According to r2SCAN, Sc₂TaC₂Br in P6₃/mmc has an enthalpy of formation of -1.07 eV atom⁻¹. According to r2SCAN, MnGa in Pnma has a magnetization M of 0.00 μB per atom. At the G0W0 with spin-orbit coupling level, KIn3As2Se2 in I-4m2 shows a theoretical band gap of 1.17 eV. At the r2SCAN level, the (110) surface of Sr10Ca2Ga4Al10O32Te in I-4 (remark: may be polar) shows a surface energy of 1.13 J/m². At the r2SCAN level, VRe₂C₂ in P6₃/mmc shows a density ρ of 14.04 g/cm3, an energy relative to competing phases of 103 meV/atom, a cohesion energy of 7.19 eV atom⁻¹ and a density of states at the Fermi level of 0.50 per eV per atom. At the r2SCAN level, the (112̄2) facet of BaMo₃N₆ in P6̄2m (remark: perhaps lowered by a distortion) shows a surface energy of 0.42 J/m². According to HSE06, LaCu16Be7AlGe7Se32 in P-42m has a mean atomic volume of 21.1 A^3/atom. At the r2SCAN level, lithium carbide in Immm shows a B0 of 44 GPa. When Li2C2 (Immm) is measured, the bulk modulus is 39 GPa (powder, synchrotron XRD in a diamond anvil cell). According to r2SCAN, ordered Ba₀.₅Sr₀.₅HfO₃ in P4/mmm has a B0 of 172 GPa. According to r2SCAN, U₂Nb₃Al₂Si₂ in Pnma has an enthalpy of formation of -0.39 eV atom⁻¹. At the r2SCAN level, the (010) facet of HfGa in Cmcm shows an electron work function of 3.26 eV. At the r2SCAN level, DyRhIn in P6̄2m shows a B0 of 109 GPa. At the r2SCAN level, Sm₂YAu₃Sb₄ in I4̄2d shows an enthalpy of formation of -0.97 eV atom⁻¹. According to r2SCAN, the (101̄2) facet of vanadium nitride in P6₃/mmc has an electron work function of 3.81 eV. In the lab, VN (Fm-3m) shows a work function of 3.56 eV. At the r2SCAN+rVV10 level, Pb4MgSe5 in C2/m shows an enthalpy of formation of -0.80 eV atom⁻¹. According to r2SCAN, the (110) surface of MgRh2Ga in P4/mmm has a surface energy of 1.82 J/m².